Q: What does r²SCAN give for Y3ZrN4 (space group Pm-3m)?
A: The K0 is 192 GPa.

Q: What does r²SCAN give for LuBi3O6 (space group Ia-3)?
A: The K0 is 124 GPa.

Task: estimate the r2SCAN+rVV10 result for Ca2CdSe3 (space group P3m1).
Answer: K0 40 GPa

Q: What does r2SCAN+rVV10 give for In2CaF8 (space group C2/m)?
A: The K0 is 69 GPa.

Q: What does r²SCAN give for TbPdAs (space group Pnma)?
A: The K0 is 115 GPa.

Q: What does r²SCAN give for D022 TiAl3 (space group I4/mmm)?
A: The K0 is 116 GPa.
In the lab, it shows a bulk modulus of 97 GPa (ultrasonic pulse echo).

Task: estimate the r2SCAN+rVV10 result for CdK2Te2 (space group Ibam).
Answer: K0 19 GPa

Task: estimate the r²SCAN result for Ag16Cu8RhO4(PO4)7 (space group P1).
Answer: K0 74 GPa

Q: What does r²SCAN give for LaAsP4 (space group P21/m)?
A: The K0 is 59 GPa.

Task: estimate the r²SCAN result for CdCoDy (space group Cmcm).
Answer: K0 70 GPa

Task: estimate the r²SCAN result for Ni4Co4Fe (space group I4/mmm).
Answer: K0 213 GPa

Q: What does r²SCAN give for Yb2BaO4 (space group Pnma)?
A: The K0 is 130 GPa.

Q: What does PBEsol give for AlRh5Ti2 (space group Pbam)?
A: The K0 is 235 GPa.

Q: What does r2SCAN+rVV10 give for ScBiS3 (space group Pnma)?
A: The K0 is 48 GPa.

Q: What does r²SCAN give for Ga27As25N2 (space group P1)?
A: The K0 is 76 GPa.

Task: estimate the r²SCAN result for Ga3InO6 (space group Cm).
Answer: K0 100 GPa

Q: What does r²SCAN give for Ir2Ru (space group P-3m1)?
A: The K0 is 366 GPa.

Task: estimate the r²SCAN result for PrKSiSe4 (space group P21).
Answer: K0 22 GPa

Task: estimate the r²SCAN result for Ba24RuMo7O48 (space group P-1).
Answer: K0 94 GPa

Q: What does r²SCAN give for Fe2NdGe2 (space group I4/mmm)?
A: The K0 is 107 GPa.

Q: What does r²SCAN give for Cu13Ge2 (space group C2/m)?
A: The K0 is 153 GPa.

Q: What does r²SCAN give for Ga3Cu2Hf2 (space group I4/mmm)?
A: The K0 is 116 GPa.

Q: What does r2SCAN+rVV10 give for Pb3Sc5 (space group P63/mcm)?
A: The K0 is 76 GPa.

Q: What does r2SCAN+rVV10 give for SrNa2I4 (space group Cmmm)?
A: The K0 is 14 GPa.

Q: What does r2SCAN+rVV10 give for Ta3SiTe6 (space group Pnma)?
A: The K0 is 41 GPa.

Q: What does r²SCAN give for FeV15C8 (space group Cm)?
A: The K0 is 227 GPa.

Task: estimate the r²SCAN result for Ag2Al2TeS3 (space group C2).
Answer: K0 60 GPa

Q: What does r²SCAN give for GaCoDy (space group Pnma)?
A: The K0 is 82 GPa.

Q: What does r2SCAN+D4 give for Ti2PTe2 (space group R-3m)?
A: The K0 is 42 GPa.

Q: What does r2SCAN+rVV10 give for Au3Hf (space group Pmmn)?
A: The K0 is 178 GPa.

Q: What does r²SCAN give for HoRh2Sn (space group I4/mmm)?
A: The K0 is 154 GPa.

Task: estimate the r2SCAN+rVV10 result for maslovite (PtBiTe).
Answer: K0 100 GPa